Formula, Symmetry, Case, expt., Functional, Remark, Result
rock-salt GeTe, -, at p = 2 GPa, GeTe (R3m) at ambient pressure: bulk modulus = 49.9 GPa, DFT-LDA, -, bulk elastic modulus 68 GPa
Mn2Pt3Pd3, P1, on the lattice of Mn2Pt3Ni3, -, MS-PBEl, -, electronic density of states near the Fermi level (within about 0.4 eV) 0.727 states/eV per atom; maximum atom-resolved spin moment 3.478 μB
GeClBr, C2/m, at 4 GPa, -, r²SCAN+rVV10, -, theoretical smallest valence-to-conduction band gap at the same k-point 2.379 eV
triclinic PdPtSe₂O₆, "P1̄, No. 2", uniaxial strain ∥ [001]: -3%, -, HSE06 hybrid DFT, -, theoretical smallest valence-to-conduction band gap at the same k-point 2.782 eV
rhombohedral Sr₄RhAg₃, "R3̄m, No. 166", -, -, PET-MAD-S 1.6 (machine-learned potential), -, ΔH_f -0.22 eV/atom
Sn3P4, P-43m, at 2 GPa, -, GGA-PBEsol, -, volume 23.2 Å3/atom
NbW6Al, R-3m, -, -, HSE06 hybrid DFT, -, second-order elastic constant C33 485.9 GPa; second-order elastic constant C44 104.1 GPa; Poisson's ratio (Voigt–Reuss–Hill average) 0.315; polycrystalline longitudinal elastic wave velocity v_l 5.234 km s⁻¹; isotropic aggregate V_S 2.722 km s⁻¹; elastic-constant Debye temperature T_D 360.7 K
tetragonal Sr₂NiPt₃Si₄, "P4̄m2, No. 115", -, -, r2SCAN meta-GGA, -, mass density 8.643 g/cc; average nearest-neighbor distance 2.607 Å; lattice parameter a 4.256 Å; unit-cell parameter c 9.879 Å; avg. NN distance at the Ni site (4 neighbors) 2.433 Å
triclinic C₁₀H₁₀Au₂Cl₂N₂O₂, "P1̄, No. 2", -, -, rVV10, doubtful, direction-averaged hole mass m_h (harmonic mean) 5.710 m_e
cubic Li₃AsO₄, "P4̄3n, No. 218", (001) plane strained biaxially by +1.5%, -, r2SCAN meta-GGA, -, direction-averaged hole mass m_h (harmonic mean) 1.828 m_e; median optical transition energy 10.79 eV; energy relative to the unstrained structure 2.015 meV per atom; ⟨σ_∥⟩ (tension positive) 2.352 GPa
tetragonal LaScSi, "I4/mmm, No. 139", -, "c = 16.051 Å (300 K, neutron powder diffraction)", GGA-PBEsol, -, mass density 4.821 g/cc; average nearest-neighbor distance 2.959 Å; lattice parameter a 4.282 Å; unit-cell parameter c 15.93 Å; avg. NN distance at the La site (13 neighbors) 3.489 Å
beta-SnSe, Cmcm, -1.5% biaxial strain in the (001) plane, unstrained SnSe (Fm-3m): volume = 27.27 Å³/atom (diffraction), r²SCAN+rVV10, -, volume 25.9 Å3/atom
tetragonal FeRhAg, "P4/nmm, No. 129", -, -, MACE-MPA-0 (machine-learned potential), not the ground state, second-order elastic constant C44 62.14 GPa; Poisson's ratio (Voigt–Reuss–Hill average) 0.330; polycrystalline longitudinal elastic wave velocity v_l 4.433 km s⁻¹; isotropic aggregate V_S 2.235 km s⁻¹; elastic-constant Debye temperature T_D 303.0 K
L12 Fe₃Pt, -, uniaxial strain ∥ [110]: +4.5%, -, r2SCAN meta-GGA, "doubtful: the cells may differ in a second way, such as a distortion that only some of them made, so their differences needn't come from the stated change", electronic density of states near the Fermi level (within about 0.2 eV) 0.601 states/eV per atom
orthorhombic CoRuNi₂, "Pmm2, No. 25", Pmm2-ordered, -, GGA-PBEsol, -, electronic density of states near the Fermi level (within about 0.4 eV) 1.414 states/eV per atom; spin polarization near the Fermi level -22.33 %; maximum atom-resolved spin moment 1.501 μB
tetragonal AgSn₅Sb₄, "I4/mmm, No. 139", -, -, r2SCAN meta-GGA, -, ΔH_f 0.09 eV/atom
monoclinic Pb₅Ge₄Si₇, "Pm, No. 6", -, -, N12, doubtful: it includes the strain energy of another functional's geometry, ΔH_f 0.35 eV/atom
orthorhombic Ni₅B₂, "Cmmm, No. 65", -, -, GGA-PBEsol, -, mass density 8.323 g/cc; average nearest-neighbor distance 2.045 Å; lattice parameter a 3.073 Å; b 15.15 Å; unit-cell parameter c 2.701 Å; Ni-site bond distance averaged over the first neighbor shell 2.207 Å
tetragonal LaMnNP, "P4/nmm, No. 129", AFM stacking of FM (001) layers, -, HSE06 hybrid DFT, -, electronic density of states near the Fermi level (within about 0.4 eV) 0.097 states/eV per atom; maximum atom-resolved spin moment 2.275 μB; energy referenced to the solution from a ferromagnetic initial guess -5.41 meV per Mn atom
cubic Ti₃Au, "Pm3̄m, No. 221", cell parameters taken from Ti₃Cu, -, GGA-PBEsol, without LO-TO splitting, top zone-centre optical mode 306 cm⁻¹
rhombohedral GdYSb₂, "R3̄m, No. 166", -, -, PET-OMat-S (machine-learned potential), -, bulk elastic modulus 55 GPa
1T-Gd₂CCl₂, "P3̄m1, No. 164", -, -, rVV10, -, ΔH_f -1.65 eV/atom
monoclinic CoRuHf₃Si₄, "Cm, No. 8", -, -, PET-OMat-S (machine-learned potential), -, minimum optical phonon frequency ω_min at the Γ point (imaginary modes negative) 89.99 cm⁻¹
trigonal Sn₂TiS₆, "P3̄1m, No. 162", -, -, HSEsol, -, theoretical band gap 0.88 eV